DFT results

Crystal, Symmetry, Case, Functional, Calculated band gap [eV], expt.
K₄Sr₃CdBi₄, I-42m, -, GW (G0W0 from r²SCAN), 1.1, -
ScAg₃P₂O₈, C2/m, -, GGA-PBEsol, 1.6, -
Y₃ScIr₄(110) surface, P4/mmm, 4.6 Å slab, HSE, 0.0, -
Ag4Cu, P4/mmm, -, vdW-DF3-opt1, 0.0, -
Li₃TaO₄(010) surface, C2/m, 4.6 Å slab, GGA-PBEsol, 0.9, "bulk Li3TaO4 (alloy, Fm-3m): band gap 4.65 eV"
BaAl₂S₄, I422, -, HSEsol+SOC, 4.8, "BaAl2S4 (cubic, Pa-3): band gap 4.1 eV"
Ru2Si, C2/m, "(001) surface, 21.7 Å film", r²SCAN+rVV10, 0.0, -
B2 ErZn, Pm-3m, -, BEEF-vdW, 0.0, -
PdNi₂Si₂, P4/mbm, -, mBEEF, 0.0, -
Hf₃Au₂CuAl₃(10-10) surface, P-62m, 5.8 Å slab, HSE, 0.0, -
Po(10-11) surface, R-3m, 13.1 Å slab, HSE12, 0.0, "bulk Po (β, simple rhombohedral, R-3m): band gap 0 eV (metallic, no gap)"
BaSrCaLaTe₄, P2/m, -, HSE12s, 0.0, -
Ni₄Au₃(100) surface, I4/mmm, 6.9 Å slab, GGA-PBEsol, 0.0, -
TaCo₄Ga₃, I4/mmm, -, HISS, 0.0, -
PbSn₂S₃(11-20) surface, P-3m1, 4.1 Å slab, GGA-PBEsol, 1.4, -
Ti₄AuZnC₂(11-20) surface, P-6m2, 6.1 Å slab, HISS, 0.0, -